Simulation summary

Ca2HfTiO6 [I4/m], at 6 GPa by r2SCAN → theoretical band gap 3.5 eV
Hf3MnPd12 [P4/mmm, #123] by LDA → theoretical band gap 0.0 eV
Cd4Cs2KP4Rb [C2/m, #12], +2% biaxial strain parallel to (010) by HSE12s → theoretical band gap 0.8 eV
CaCuFeGe2 [I-4m2, #119], +2.4% biaxial strain parallel to (001) by PBEsol+SOC (remark: not the ground state) → theoretical band gap 0.0 eV
B2CoMn [Pmc2_1, #26] by HSE06 → theoretical band gap 0.0 eV
Nb3Pt2 [P6_3/mmc, #194], lattice parameters set to Mo3Pt2 values by r2SCAN → theoretical band gap 0.0 eV
Nb4W5 [I4/mmm, #139], ε_[110] = +3.6%, uniaxial by r²SCAN+D3(BJ)+SOC → theoretical band gap 0.0 eV
Ca4O5Zn [I4, #79], +0.5% biaxial strain parallel to (001) by HSE06 → theoretical band gap 4.7 eV
FO4SeTl3 [I4/mcm, #140] by CAM-B3LYP → theoretical band gap 7.1 eV
AlBr4Cu [I-4, #82], lattice parameters set to CuGaBr4 values by B1WC → theoretical band gap 4.0 eV; vs experimental value: unstrained AlBr4Cu (P-42c): optical gap 4.39 eV (powder, diffuse reflectance onset)
IrMgO6Zn2 [R3, #146], at p = 10 GPa by MS1 → theoretical band gap 0.0 eV
Ga7InSe6Te2 [P3m1, #156], at p = 2 GPa by HSE06+D3(BJ) → theoretical band gap 0.7 eV